Formula; Symmetry; System; Functional; Remark; Result; measured
ZrSn2N4; R3m; -; PBEsol; -; "elastic stiffness c13 118.0 GPa; elastic stiffness c33 307.4 GPa; elastic stiffness c44 72.80 GPa; ν (Hill average) 0.307; longitudinal wave velocity of the polycrystalline aggregate 6.577 km s⁻¹; transverse elastic wave velocity in the polycrystal 3.470 km s⁻¹"; -
rhombohedral ordered Mg1.5Zn0.5SiO4; R-3m; -; SevenNet-l3i5 (machine-learned potential); -; "G_Hill 96.79 GPa; modulus of elasticity (Hill average) 242.8 GPa; elastic stiffness c11 299.3 GPa; elastic stiffness c12 107.5 GPa; elastic stiffness c13 90.70 GPa; elastic stiffness c33 307.6 GPa"; -
hexagonal BaNiCuSi; P63mc; -; HSE06; -; density of electronic states g(E) within roughly 0.2 eV on either side of the Fermi level 0.415 states/eV per atom; -
Ca3PN3; P4/mmm; -; PET-MAD-S 1.6 (machine-learned potential); -; "elastic stiffness c44 67.68 GPa; ν (Hill average) 0.201; longitudinal wave velocity of the polycrystalline aggregate 7.524 km s⁻¹; transverse elastic wave velocity in the polycrystal 4.604 km s⁻¹; Debye temperature from elastic wave velocities 614.1 K"; -
SrFe2Sb2; P-3m1; on the lattice of SrMn2Sb2; PBEsol; -; minimum optical phonon frequency ω_min at the Γ point (imaginary modes negative) 31.91 cm⁻¹; -
tetragonal SrZrN2; P4/nmm; -; PBEsol; -; "minimum optical phonon frequency ω_min at the Γ point (imaginary modes negative) 76.54 cm⁻¹; orientation-averaged phonon thermal conductivity at 300 K 4.495 W/m-K; κL perpendicular to c at 300 K 4.884 W/m-K; c-axis phonon thermal conductivity κph at T = 300 K 3.717 W/m-K; orientation-averaged phonon thermal conductivity at 300 K for isotopically pure material 4.514 W/m-K"; -
rhombohedral KRb2Cu3As2; R-3m; -; PBEsol; -; "elastic stiffness c33 48.71 GPa; elastic stiffness c44 11.15 GPa; highest phonon frequency at q = 0 for the cell used in the calculation 291.0 cm⁻¹; ν (Hill average) 0.343; longitudinal wave velocity of the polycrystalline aggregate 2.872 km s⁻¹; transverse elastic wave velocity in the polycrystal 1.405 km s⁻¹"; -
hexagonal C6N6O3; P63/m; at 1 GPa; rVV10; without LO-TO splitting; ω_max(Γ) 2174 cm⁻¹; -
RbLi2BiBr3Cl3; P1; -; r²SCAN+D4; doubtful: it includes the strain energy of another functional's geometry; heat of formation -1.7 eV/atom; -
trigonal WPt3S8; P-3m1; -; rVV10; -; "elastic stiffness c33 36.85 GPa; elastic stiffness c44 21.01 GPa; ν (Hill average) 0.242"; -
tetragonal MgZrBi; P4/nmm; -; optPBE-vdW; -; density of electronic states g(E) within roughly 0.4 eV on either side of the Fermi level 0.453 states/eV per atom; -
orthorhombic ordered In0.8Al0.2N; Imm2; -; r²SCAN; -; "a-axis length 3.427 angstrom; b 17.30 angstrom; cell parameter along the c axis 4.862 angstrom; mass density 6.406 g cm⁻³; avg. NN distance rNN 2.052 angstrom; shortest Al–neighbor distance in the first coordination shell 1.894 angstrom"; -
monoclinic GeBiTe2Se; C2; +1% biaxial strain in the (001) plane; PET-OMat-S+D3(BJ) (machine-learned potential); -; cell volume per atom 31 A^3/atom; -
tetragonal Ca4CdTe5; I4/mmm; -; r²SCAN+rVV10; -; hole eff. mass (directional harmonic avg.) 0.422 m_e; -
rhombohedral NaSbSSe; R3m; -; PBEsol; doubtful; static k value 52; -
tetragonal ordered Sr0.5Ca0.5F2; P4/mmm; -; r²SCAN; -; "minimum optical phonon frequency ω_min at the Γ point (imaginary modes negative) 159.8 cm⁻¹; orientation-averaged phonon thermal conductivity at 300 K 6.705 W/m-K; κL perpendicular to c at 300 K 7.308 W/m-K; c-axis phonon thermal conductivity κph at T = 300 K 5.502 W/m-K; orientation-averaged phonon thermal conductivity at 300 K for isotopically pure material 6.723 W/m-K"; Sr0.5Ca0.5F2 (alloy, Fm-3m): thermal conductivity = 3.38 W/(m K) (295 K)
rhombohedral Zr2InC; R3m; -; HSE06; without LO-TO splitting; ω_max(Γ) 588 cm⁻¹; -
tetragonal AgH4MoNO4; I-4; -; r²SCAN+D3(BJ); -; cell volume per atom 13 A^3/atom; -
tetragonal EuMoCoP2; I-4m2; -; r²SCAN; doubtful: it relaxed to a cell whose proportions differ from the given one's by over 8%; cell volume per atom 17 A^3/atom; -
AgGaSe2; P-4m2; +2.4% uniaxial strain along [110]; WC; -; "strain energy per atom 1.240 meV per atom; axial stress under uniaxial loading (tensile positive) 0.709 GPa"; -
tetragonal MgLaY; I4mm; +2.25% shear strain between [110] and [001]; PBEsol; without LO-TO splitting; ω_max(Γ) 223 cm⁻¹; -
monoclinic Ta2O5; C2/m; +2% biaxial strain in the (100) plane; r²SCAN; without LO-TO splitting; ω_max(Γ) 977 cm⁻¹; -
Cs4AuI2Cl; P2/m; -; PBEsol; -; Debye temperature from elastic wave velocities 97.58 K; -
tetragonal ZrMoSi6; P4/mmm; on the lattice of ZrMoAl6; HISS; -; net spin moment 0.1 μB/atom; -